Calculated properties

Task: estimate the r2SCAN result for the (110) surface of AgInTe2 (I-42d) (9.3 Å film).
Answer: computed E<sub>gap</sub> 1.28 eV
In the lab, bulk AgInTe2 (I-42d) shows a band gap of 0.96 eV.

Q: What does PBEsol give for ordered Mg<sub>0.25</sub>Cd<sub>0.25</sub>Zn<sub>0.5</sub>O (Pm)?
A: The mass per unit volume is 5.352 g/cm3, the average nearest-neighbor distance is 1.988 Å, the average distance from Cd to its 4 nearest neighbors is 2.170 Å and the average distance from Mg to its 4 nearest neighbors is 1.962 Å.

Q: What does r2SCAN+rVV10 give for TiSi<sub>3</sub>O<sub>8</sub> (Immm)?
A: The direction-averaged hole mass m<sub>h</sub> (harmonic mean) is 1.414 m₀.

Task: estimate the PBEsol result for the (010) facet of ordered W<sub>0.6</sub>Mo<sub>0.4</sub> (Fmmm) (thickness t = 4.4 Å).
Answer: E<sub>vac</sub> − E<sub>F</sub> 4.65 eV

Q: What does RPBE give for the (11-20) facet of In<sub>4</sub>NP<sub>2</sub>As (R3m) (thickness t = 10.1 Å)?
A: The electron affinity (EA) is 4.27 eV.

Q: What does PBEsol give for a neutral missing In atom (V<sub>In</sub>) (site 1 of 3) in ordered In<sub>0.75</sub>Al<sub>0.25</sub>P<sub>0.25</sub>As<sub>0.75</sub> (P3m1) (supercell size: 32 atoms)?
A: The mean outward relaxation of the nearest neighbours around the defect is -0.297 Å and the largest displacement magnitude among host-lattice atoms is 0.381 Å.

Q: What does SevenNet-0+D3(BJ) (machine-learned potential) give for B1 MgO?
A: The E<sub>f</sub> is -2.87 eV atom⁻¹.
In experiments on it, the formation enthalpy is -601.7 kJ/mol (periclase, 298 K, coarse crystals).

Task: estimate the PBEsol result for the (001) facet of Ge-III (H-terminated 7.2 Å slab).
Answer: electron affinity (EA) 3.76 eV

Q: What does PET-OMAD-S (machine-learned potential) give for the (001) facet of c-Si (H-terminated 5.4 Å slab)?
A: The surface energy γ relative to the bulk crystal and gas-phase H<sub>2</sub> is 0.413 J m-2.

Q: What does PBEsol give for the (001) facet of zabuyelite (Li<sub>2</sub>CO<sub>3</sub>) (thickness t = 5.8 Å)?
A: The computed E<sub>gap</sub> is 5.21 eV.
In the lab, bulk Li2CO3 (C2/c) shows an optical gap of 7.5 eV (roughly, between 7.1 and 7.6 eV by the onset's assumed shape, at 295 K, by reflection electron energy loss spectroscopy).

Q: What does r2SCAN+rVV10 give for the (100) facet of RuNiGe<sub>2</sub> (P2<sub>1</sub>) (thickness t = 14.3 Å)?
A: The E<sub>vac</sub> − E<sub>F</sub> is 4.51 eV.

Q: What does PET-MAD-S 1.6 (machine-learned potential) give for CsSrBrCl<sub>2</sub> (P4mm) (remark: doubtful: the cell and its end members may not have kept one structure)?
A: The formation energy referenced to the Cm phases of CsSrCl<sub>3</sub> and CsSrBr<sub>3</sub> is -0.248 meV per atom.

Task: estimate the LDA result for the (11-20) surface of HCdOCl (P63mc) (5.5 Å film).
Answer: computed E<sub>gap</sub> 2.73 eV

Q: What does r2SCAN give for S-site P (P<sub>S</sub>) (site 2 of 3) in TiSn<sub>3</sub>S<sub>4</sub>Se<sub>4</sub> (Cm) (dopant: P, 25%)?
A: The unit-cell parameter a is 13.26 Å, the unit-cell parameter b is 7.886 Å, the c lattice constant is 7.738 Å, the mean dopant-site bond length (CN = 3) is 2.301 Å and the volumetric strain based on volume per atom is 13.03 %.

Q: What does PET-OMat-S+D3(BJ) (machine-learned potential) give for Cs<sub>5</sub>Sr<sub>2</sub>Bi<sub>2</sub>Sb (I4mm)?
A: The polycrystalline transverse sound velocity is 1.315 km/s and the Debye temperature Θ<sub>D</sub> from the average sound velocity is 118.8 K.

Task: estimate the PBEsol result for the (11-20) facet of SiC (P3m1) (thickness t = 7.7 Å).
Answer: average nearest-neighbor distance 1.728 Å, vertical distance between the film's topmost and bottommost nuclei 6.388 Å and shortest nearest-neighbor distance 1.358 Å

Q: What does rev-vdW-DF2 give for a two-dimensional structure of ordered HfSnS<sub>1.5</sub>Se<sub>2.5</sub> (Cm) (1 monolayer) (remark: doubtful: it includes the strain energy of another functional's geometry)?
A: The E<sub>f</sub> is -0.86 eV atom⁻¹.

Task: estimate the PBEsol result for the (0001) facet of CrSi2-type TaGe<sub>2</sub> (thickness t = 4.5 Å).
Answer: surface energy σ 1.82 J m-2

Task: estimate the PBE result for a neutral missing Li atom (V<sub>Li</sub>) in Li<sub>2</sub>IrReO<sub>6</sub> (R-3) (supercell size: 40 atoms).
Answer: computed highest occupied to lowest unoccupied eigenvalue gap 0.000 eV and computed maximum gap around the Fermi energy 0.215 eV

Q: What does PBE give for O-site N (N<sub>O</sub>) (site 3 of 4) in Ca<sub>3</sub>ZnCu<sub>2</sub>O<sub>6</sub> (P2/m) (dopant: N, 8.33%)?
A: The unit-cell parameter a is 5.075 Å, the unit-cell parameter b is 3.884 Å, the c lattice constant is 7.575 Å, the mean dopant-site bond length (CN = 2) is 1.901 Å and the volumetric strain based on volume per atom is 0.693 %.

Task: estimate the PBEsol result for the (110) facet of Ti<sub>2</sub>CN (P4/mmm) (thickness t = 8.5 Å).
Answer: E<sub>vac</sub> − E<sub>F</sub> 3.57 eV

Task: estimate the LDA result for a neutral Pb vacancy in PbTe (I4/mmm) (under +1% of biaxial strain in the (001) plane, 32-atom cell).
Answer: largest local spin magnetic moment μ<sub>spin</sub> 0.000 μ_B

Task: estimate the PBE+D3(BJ) result for LiTi<sub>3</sub>S<sub>6</sub> (P-3m1).
Answer: density of states N(E) averaged over approximately E<sub>F</sub> ± 0.4 eV 0.351 states/eV per atom

Q: What does PBE give for ordered YTa<sub>0.5</sub>Nb<sub>0.5</sub>O<sub>4</sub> (P2)?
A: The computed E<sub>gap</sub> is 3.55 eV.